cubic sodium tungstate | r²SCAN0 | atomic volume: 13.2 A^3/atom [experiment: volume 13.59 Å³/atom (298 K, diffraction)]
copper iron selenide (space group No. 111) | LAK | atomic volume: 23.0 A^3/atom [experiment: CuFeSe2 (P-42c): volume 21.12 Å³/atom (diffraction)]